First-principles data

- rhombohedral MgInBr3 [R3m, rhombohedral]: r2SCAN+rVV10 volume 29 Å³ per atom [experiment: MgInBr3 (Pnma): volume 28.69 Å³/atom (diffraction)]
- tetragonal SrAl2S4 [I422, tetragonal], window: 120 400: r2SCAN frequency of the most intense Raman mode in the 120–400 cm⁻¹ range 372 cm⁻¹, Raman efficiency of the most intense line between 120 and 400 cm⁻¹ 481.1 10⁻⁹ per cm and steradian, Raman efficiency summed over all non-longitudinal modes between 120 and 400 cm⁻¹ 770.2 10⁻⁹ per cm and steradian, integrated intensity of the dominant Raman line in the 120 to 400 cm⁻¹ window normalised to the sum over all lines above 50 cm⁻¹ (LO lines excluded) 59 %, highest zone-centre vibrational wavenumber excluding the longitudinal-optical (LO) shift 518 cm⁻¹
- AgI [P63/mmc]: r2SCAN+rVV10 volume 28 Å³ per atom [experiment: AgI (P6mm): volume 34.45 Å³/atom (diffraction)]
- Zn3MoN4 [Pmn21]: HSE06 calculated direct gap E_g^dir 3.56 eV
- orthorhombic AsSBr [Pna21, orthorhombic]: HSE06+D3 magnetic moment per atom 0.0 μB per atom
- tetragonal KSbTe [P4/nmm, tetragonal]: r2SCAN+rVV10 formation energy from the elements -0.5 eV/atom
- orthorhombic Y3ReB7 [Cmcm, orthorhombic]: r2SCAN+rVV10 crystal density 6.74 g/cm³, decomposition energy ΔE_d (compound minus competing phases) -27 meV atom⁻¹, atomisation energy per atom 6.61 eV/atom, density of states at the Fermi level 0.30 per eV per atom
- monoclinic Ca(N3)Cl [P21/m, monoclinic]: r2SCAN (remark: without LO-TO splitting) maximum zone-center phonon frequency (no LO-TO splitting) 2167 cm⁻¹
- trigonal LiGeSbTe3 [P3m1, trigonal]: r2SCAN+rVV10 (remark: without LO-TO splitting) maximum zone-center phonon frequency (no LO-TO splitting) 227 cm⁻¹
- orthorhombic Nd2TiO2N2 [Cmce, orthorhombic], no spin: r2SCAN crystal density 6.90 g/cm³
- rhombohedral Mg2AsI [R-3m, rhombohedral]: r2SCAN+rVV10, averaged at 300 K direction-averaged hole mass 1.306 m_0
- orthorhombic BaScO2(OH) [Pmc21, orthorhombic]: r2SCAN crystal density 5.06 g/cm³, decomposition energy ΔE_d (compound minus competing phases) 61 meV atom⁻¹, atomisation energy per atom 5.67 eV/atom